HfZr2Ti2N5 in #12, substitutional tantalum on the zirconium site (Ta_Zr), Ta doping level: 25% by DFT-PBE -> unit-cell edge length a 9.917 Å, lattice parameter b 4.448 Å, cell length c 7.018 Å, average nearest-neighbor distance at the 6-coordinate dopant site 2.208 Å, ΔV_atom/V_atom -1.385 %
selenium monosulfide (SeS) in #3, substitutional antimony on the sulfur site (Sb_S) (next to 1 S and 1 Se), Sb doping level: 8.33% by PBE+D3(BJ) -> unit-cell edge length a 4.877 Å, lattice parameter b 4.056 Å, cell length c 7.220 Å, average nearest-neighbor distance at the 2-coordinate dopant site 2.621 Å, ΔV_atom/V_atom -1.402 %
B1 hafnium nitride by DFT-PBE -> unit-cell edge length a 4.549 Å, calculated density 13.58 g cm⁻³, avg. NN distance r_NN 2.274 Å, separation of the closest pair of atoms 2.274 Å [experiment: a = 4.52 Å (fcc), density = 13.9 g/cm³ (cubic)]
orthorhombic strontium stannate in #62 by DFT-PBE -> unit-cell edge length a 5.818 Å, lattice parameter b 8.191 Å, cell length c 5.785 Å, calculated density 6.127 g cm⁻³, avg. NN distance r_NN 2.181 Å, separation of the closest pair of atoms 2.095 Å [experiment: a = 4.033 Å (perovskite, on the paper's own axes), density = 6.434 g/cm³ (perovskite, from unit-cell volume)]
LaYNb2O8 in #5 by DFT (r2SCAN) -> unit-cell edge length a 7.224 Å, lattice parameter b 11.26 Å, cell length c 5.161 Å
AlB2-type titanium diboride by DFT (r2SCAN) -> unit-cell edge length a 3.027 Å, cell length c 3.228 Å [experiment: a = 3.028 Å (hexagonal)]
Y2CeH9 in P-3m1 by DFT-PBEsol -> unit-cell edge length a 3.648 Å, cell length c 9.055 Å
Sn2PtS5Se in #156, substitutional chromium on the platinum site (Cr_Pt), 1 in every 4 substituted by rev-vdW-DF2 -> unit-cell edge length a 3.675 Å, cell length c 16.66 Å, average nearest-neighbor distance at the 6-coordinate dopant site 2.423 Å, ΔV_atom/V_atom -1.050 %
GaAl3O6 in #146, substitutional lead on the aluminum site (Pb_Al) (site 2 of 3), 1 in every 12 substituted by DFT-PBEsol -> unit-cell edge length a 4.918 Å, cell length c 13.20 Å, average nearest-neighbor distance at the 6-coordinate dopant site 2.262 Å, ΔV_atom/V_atom 4.191 %
molybdenum(VI) oxide (MoO3) in #221 by DFT-PBE -> unit-cell edge length a 3.817 Å, calculated density 4.298 g cm⁻³, avg. NN distance r_NN 1.909 Å, mean interatomic distance between molybdenum and its 6 nearest neighbouring atoms 1.909 Å [experiment: MoO3 (orthorhombic, Pnma): density = 4.692 g/cm³]
A15 trichromium silicide, substitutional niobium on the chromium site (Nb_Cr), Nb doping level: 8.33% by DFT-PBEsol -> unit-cell edge length a 4.524 Å, average nearest-neighbor distance at the 14-coordinate dopant site 2.660 Å, ΔV_atom/V_atom 3.961 %
wurtzite-derived zinc silicon nitride by DFT (r2SCAN) -> unit-cell edge length a 5.237 Å, lattice parameter b 6.257 Å, cell length c 5.025 Å, calculated density 4.900 g cm⁻³, avg. NN distance r_NN 1.813 Å, separation of the closest pair of atoms 1.735 Å [experiment: a = 5.246, b = 6.28, c = 5.022 Å (powder XRD, on the paper's own axes)]
indium bismuthide (InBi) in #129, substitutional tin on the bismuth site (Sn_Bi), Sn doping level: 6.25% by DFT-PBEsol -> unit-cell edge length a 4.880 Å, cell length c 4.867 Å, average nearest-neighbor distance at the 4-coordinate dopant site 3.147 Å, ΔV_atom/V_atom -0.842 %
HfTeH2 in #123 by DFT-PBEsol -> unit-cell edge length a 3.871 Å, cell length c 5.424 Å, calculated density 6.295 g cm⁻³, avg. NN distance r_NN 2.130 Å, mean interatomic distance between hydrogen and its 2 nearest neighbouring atoms 1.935 Å
TaMoSe3Te in P3m1, N substituting for Se (site 1 of 3), 1 in 12 by rev-vdW-DF2 -> unit-cell edge length a 3.394 Å, cell length c 13.42 Å, average nearest-neighbor distance at the 3-coordinate dopant site 1.995 Å, ΔV_atom/V_atom -1.071 %
NbMoAl6 in #123 by DFT-PBE -> unit-cell edge length a 3.831 Å, cell length c 8.492 Å
Sn2GeSi5 in #160 by DFT (r2SCAN) -> unit-cell edge length a 4.067 Å, cell length c 39.97 Å
α-silicon nitride, substitutional boron on the silicon site (B_Si) (site 2 of 2), 1 in every 12 substituted by DFT (LDA) -> unit-cell edge length a 7.676 Å, cell length c 5.528 Å, average nearest-neighbor distance at the 4-coordinate dopant site 1.590 Å, ΔV_atom/V_atom -2.780 %
Cu2SeTe in Pmm2, In substituting for Cu (8-fold site), 1 in 16 by PBE+D3(BJ) -> unit-cell edge length a 3.140 Å, lattice parameter b 3.994 Å, cell length c 6.417 Å, average nearest-neighbor distance at the 8-coordinate dopant site 2.837 Å, ΔV_atom/V_atom 3.970 %
chalcopyrite copper gallium sulfide by DFT (r2SCAN) -> unit-cell edge length a 5.320 Å, cell length c 10.51 Å [experiment: a = 5.36, c = 10.49 Å (tetragonal)]
WMoS4 in #187, substitutional antimony on the molybdenum site (Sb_Mo), 1-in-4 doping, with -3% equibiaxial strain parallel to (0001) by PBE+D3(BJ) -> unit-cell edge length a 3.056 Å, cell length c 12.30 Å, average nearest-neighbor distance at the 6-coordinate dopant site 2.525 Å, ΔV_atom/V_atom 0.607 %
VTaNbC3 in #44 by DFT-PBEsol -> unit-cell edge length a 3.079 Å, lattice parameter b 4.368 Å, cell length c 9.218 Å, calculated density 9.666 g cm⁻³, avg. NN distance r_NN 2.152 Å, separation of the closest pair of atoms 2.133 Å
Pb3ZrTi2O9 in P4mm by DFT-PBE -> unit-cell edge length a 3.919 Å, cell length c 14.06 Å
ScInAl4N6 in #8, substitutional cadmium on the aluminum site (Cd_Al) (site 2 of 2), Cd doping level: 8.33% by DFT-PBE -> unit-cell edge length a 5.719 Å, lattice parameter b 9.937 Å, cell length c 5.192 Å, average nearest-neighbor distance at the 4-coordinate dopant site 2.212 Å, ΔV_atom/V_atom 2.725 %
rubidium tetrachlorocadmate (Rb2CdCl4) in #139 by DFT-PBEsol -> unit-cell edge length a 5.179 Å, cell length c 16.00 Å, calculated density 3.289 g cm⁻³, avg. NN distance r_NN 2.757 Å, avg. NN distance (Cl) 2.579 Å [experiment: a = 5.195, c = 16.13 Å (single crystal, 295 K, single-crystal X-ray diffraction)]
TiWCr2C2 in #99 by DFT-PBEsol -> unit-cell edge length a 3.021 Å, cell length c 7.005 Å, calculated density 9.344 g cm⁻³, avg. NN distance r_NN 1.980 Å, separation of the closest pair of atoms 1.908 Å
WP in P-6m2 by DFT-PBEsol -> unit-cell edge length a 3.212 Å, cell length c 3.195 Å
BiInSe3, ultrathin sheet by DFT-PBE -> unit-cell edge length a 4.080 Å, lattice parameter b 7.126 Å, vertical distance between the top and bottom atoms 6.805 Å
Co2NiSi6 in C2/m, Cu substituting for Ni, 1 in 4 by DFT-PBE -> unit-cell edge length a 5.396 Å, lattice parameter b 5.384 Å, cell length c 8.509 Å, average nearest-neighbor distance at the 8-coordinate dopant site 2.397 Å, ΔV_atom/V_atom 0.689 %
Cu3Au-type Pt3Cd, substitutional lead on the cadmium site (Pb_Cd), 1 in every 8 substituted by DFT (r2SCAN) -> unit-cell edge length a 4.022 Å, average nearest-neighbor distance at the 12-coordinate dopant site 2.870 Å, ΔV_atom/V_atom 0.887 %
Nb2AsP in #44 by DFT-PBEsol -> unit-cell edge length a 3.355 Å, lattice parameter b 3.403 Å, cell length c 11.45 Å
ReMoO6 in #99 by DFT-PBE -> unit-cell edge length a 5.344 Å, cell length c 3.851 Å